Calculated properties

When PtCu5 (space group P-62m) is calculated with PET-OMat-S (machine-learned potential), the shear modulus (VRH average) is 46.43 GPa, the modulus of elasticity (Hill average) is 126.8 GPa, the elastic modulus C11 is 226.8 GPa, the elastic modulus C12 is 140.7 GPa, the elastic modulus C13 is 104.7 GPa and the elastic modulus C33 is 254.7 GPa.
We ran HSE06 hybrid DFT on In5Al2Sb7 (space group R3m) and found that its electron effective mass is 0.04 m_0.
We ran DFT (PBEsol) on LaMnFePb2 (space group I-4m2) (remark: not the ground state) and found that its density of states N(E) averaged over approximately EF ± 0.2 eV is 1.018 states/eV per atom, its spin polarization around the Fermi energy is -34.16 % and its maximum local spin moment is 3.487 μ_B.
When CaTiPt2In (space group I-4m2) is calculated with DFT-LDA, the density of states N(E) averaged over approximately EF ± 0.2 eV is 0.925 states/eV per atom.
When AlScN2 (space group C2/m) is calculated with r²SCAN+SOC, the formation energy from the elements is -1.67 eV per atom.
We ran r2SCAN meta-GGA on SrK2SiS3Se (space group P1) and found that its orientationally averaged effective hole mass (harmonic average) is 1.423 m_0.
When LiTeO3F (space group C2/m) is calculated with SevenNet-l3i5+D3(BJ) (machine-learned potential) (remark: doubtful: it relaxed to a cell whose proportions differ from the given one's by over 8%), the K0 is 33 GPa.
We ran r²SCAN+D3(BJ)-ATM on Zr3Nb3C4 (space group C2) and found that its atomic volume is 14.1 Å3/atom.
When Sc3In2AlN6 (space group Amm2) is calculated with DFT (PBEsol), the formation energy from the elements is -1.09 eV per atom.
When RbBrF2 (space group P63/mmc) ([0001]–[1-100] shear strain: +2.25%) is calculated with HSE06+BSE, the binding energy Eb of the lowest-energy direct exciton is 3.683 eV and the excitation energy of the lowest-lying bright excitonic state is 3.071 eV.
When ZrVB4 (space group Immm) (with the lattice vectors of TaVB4) is calculated with HISS, the density of states N(E) averaged over approximately EF ± 0.2 eV is 0.246 states/eV per atom.
We ran MN15-L on BaSrS2O8 (space group R-3) (at 10 GPa) and found that its computed smallest direct gap is 7.308 eV.
We ran HSE06 hybrid DFT on CaRhO6I (space group P312) and found that its computed smallest direct gap is 3.636 eV.
We ran optPBE-vdW on MgScTa (space group P3m1) and found that its density of states N(E) averaged over approximately EF ± 0.2 eV is 0.648 states/eV per atom, its average Fermi velocity is 2.840 10⁵ m/s, its Drude plasma energy ħω_p averaged over directions is 2.824 eV, its Drude ħω_p (ab-plane component) is 3.325 eV, its intraband plasma frequency ωp (E ∥ c) is 1.350 eV and its bulk resistivity × MFP, directional mean is 24.00 10⁻¹⁶ Ω m².
We ran MACE-MPA-0 (machine-learned potential) on Ga5N3O3 (space group Pmm2) and found that its formation energy from the elements is -1.17 eV per atom.
When In2Ga2S5Se (space group C2) (-3% uniaxial strain along [100]) is calculated with LAK, the computed smallest direct gap is 1.274 eV.
When NaBaAgGeSe4 (space group I-4) (with the lattice vectors of NaBaAgSnSe4) is calculated with HISS, the computed smallest direct gap is 2.485 eV.
In experiments on Ta2C (P-3m1), the volume is 13.77 Å³/atom (293 K, diffraction). When α-Ta2C is calculated with rev-vdW-DF2, the atomic volume is 13.7 Å3/atom.
We ran PET-MAD-S 1.6 (machine-learned potential) on In2Ga3P4Sb (space group R3m) and found that its atomic volume is 24.1 Å3/atom.
We ran r2SCAN meta-GGA on Hf2ZrTiN4 (space group Pmmm) and found that its cell length a is 3.162 Å, its lattice parameter b is 4.482 Å, its length of lattice vector c is 6.322 Å, its ρ is 10.23 g/cc and its mean nearest-neighbour (NN) spacing is 2.210 Å.
We ran WC on Mg3ZnSe3Te (space group Pm) (remark: doubtful: it includes the strain energy of another functional's geometry) and found that its formation energy from the elements is -1.00 eV per atom.
When Rb2PdOSe (space group Imm2) is calculated with DFT (PBEsol), the atomic volume is 23.4 Å3/atom.
We ran r2SCAN meta-GGA on GaAl3As4 (space group P-43m) and found that its cell length a is 5.675 Å, its ρ is 4.093 g/cc, its mean nearest-neighbour (NN) spacing is 2.456 Å, its smallest first-neighbour distance of gallium is 2.462 Å and its longest center-to-vertex distance in the Ga coordination polyhedron is 2.462 Å.
When NiAlSb (space group F-43m) is calculated with SG4, the elastic modulus C44 is 49.54 GPa, the ν_VRH is 0.319, the longitudinal wave velocity of the polycrystalline aggregate is 5.178 km/s, the vt (polycrystal) is 2.672 km/s and the Debye temperature from elastic constants is 345.9 K.